First-principles data

crystal, space group, case, method, remark, result, experiment
Ti2WAl, Fm-3m, "neutral W-on-Al antisite, 32-atom cell, from the pure elements", r2SCAN+SOC, -, E_form 1.65 eV, -
(001)-oriented Bi2SSe2 surface, Pnma, t_film = 11.2 Å, DFT-r2SCAN, -, ionization potential (IP) 5.71 eV, -
Al3PAs2, C2, -, DFT-HSE06, -, V/N 22.1 Å^3/atom, -
Rb2LiInF6, Fm-3m, "Sr substituting for Rb, 1 in 8", DFT-PBEsol, -, substitution energy -0.40 eV, -
MoRh2Co intermetallic, I4/mmm, "(100) slab, t_film = 3.8 Å", DFT (LDA), doubtful: it includes the strain energy of another functional's geometry, γ_surf 3.34 J m⁻², -
Sc6Cu5Zn intermetallic, Cmmm, -, SG4, doubtful: it includes the strain energy of another functional's geometry, formation energy -0.26 eV per atom, -
MgZr2In intermetallic, I4/mmm, -, DFT-r2SCAN, -, a-axis length 4.427 Å; c lattice constant 8.910 Å; density 6.117 g cm⁻³; ⟨d_NN⟩ 3.130 Å; minimum atomic pair distance r_min 3.130 Å, -
Ga2Al5P4Sb3, R3m, "Sn substituting for Al (site 1 of 5), 20% Sn", SOGGA, -, theoretical energy gap between occupied and unoccupied states 0.000 eV, -
Pd2InO4 (palladium indium oxide), C2/c, "In-site Sn (Sn_In), 1 of 4 replaced", MACE-MPA-0 (machine-learned potential), -, substitution energy -0.41 eV, -
L10 CoPt, P4/mmm, -, DFT-PBEsol, -, average DOS within approximately ±0.4 eV of the Fermi level 1.172 states/eV per atom; spin polarization ratio near the Fermi energy -53.84 %; largest on-site spin moment 1.864 μ_B, "ordered moment 1.7 μB (for Co, on a powder)"
Ir2Co3 intermetallic, I4/mmm, "Ir-site Pd (Pd_Ir), 1 of 10 replaced", DFT-PBEsol, -, average DOS within approximately ±0.4 eV of the Fermi level 1.229 states/eV per atom; spin polarization ratio near the Fermi energy -27.65 %; net spin magnetization integrated over the cell 23.85 μ_B; largest on-site spin moment 1.746 μ_B, -
Y2ZrP3 (yttrium zirconium phosphide), I4/mmm, "(100) slab, t_film = 5.8 Å", HSEsol+SOC, -, average DOS within approximately ±0.2 eV of the Fermi level 0.367 states/eV per atom, -
TaVSi (tantalum vanadium silicide), P-62m, -, DFT-r2SCAN, -, K_0 207 GPa, -
TaCrN, P31m, -, PBEsol+DMFT, -, largest lasting magnetic moment of any d shell in the paramagnetic regime 0.466 μ_B; largest unscreened (instantaneous) d-shell local moment 2.070 μ_B, -
LaZr2Ir2 intermetallic, I4/mmm, "(100) slab, t_film = 6.8 Å", optB88-vdW, -, work function Φ 3.92 eV, -
TaNbCo intermetallic, Fmmm, -, MACE-MPA-0 (machine-learned potential), without LO-TO splitting, highest Γ-point phonon frequency 248 cm-1, -